Calculated properties

We ran r2SCAN+rVV10 on TiSn2As4 in I-4 and found that its ΔHf is -0.09 eV/atom.
We ran DFT (r2SCAN) on RbNbO3 in P63/mmc and found that its ΔHf is -2.64 eV/atom.
We ran DFT (r2SCAN) on MoAgSi2 in Pmmn and found that its ΔHf is -0.10 eV/atom.
When Ga2CrO5 in C2/m is calculated with r2SCAN+U, the ΔHf is -2.12 eV/atom.
We ran r2SCAN+rVV10 on HfSiF8 in R-3m and found that its ΔHf is -3.58 eV/atom.
When NbCr2C2 in Cmcm is calculated with DFT (r2SCAN), the ΔHf is -0.07 eV/atom.
We ran DFT (r2SCAN) on Pt3Hg2Se2 in R-3m and found that its ΔHf is -0.23 eV/atom.
We ran DFT (r2SCAN) on Ca2Gd2O5 in Cmcm and found that its ΔHf is -3.44 eV/atom.
We ran r2SCAN+U on LiFe2SbO6 in Cmc21 and found that its ΔHf is -1.72 eV/atom.
We ran DFT (r2SCAN) on SrCrSnAs2 in C2/m and found that its ΔHf is -0.59 eV/atom.
When AuAl3S5 in P3m1 (no spin) is calculated with r2SCAN+rVV10, the ΔHf is -1.00 eV/atom.
We ran DFT (r2SCAN) on CrMn7BeAl3B8 in Pmm2 and found that its ΔHf is -0.35 eV/atom.
Experimentally, TaS2 (P63/mmc) has a formation enthalpy of -1.223 eV/atom (powder, Kubaschewski's thermochemical tables). We ran r2SCAN+rVV10 on 2H-TaS2 and found that its ΔHf is -1.21 eV/atom.
We ran r2SCAN+rVV10 on NiTeSe5 in Immm and found that its ΔHf is 0.02 eV/atom.
We ran DFT (r2SCAN) on MnPdGe2 in P21 and found that its ΔHf is -0.15 eV/atom.
We ran DFT (r2SCAN) on Mg2Sc2O5 in P21/c and found that its ΔHf is -3.40 eV/atom.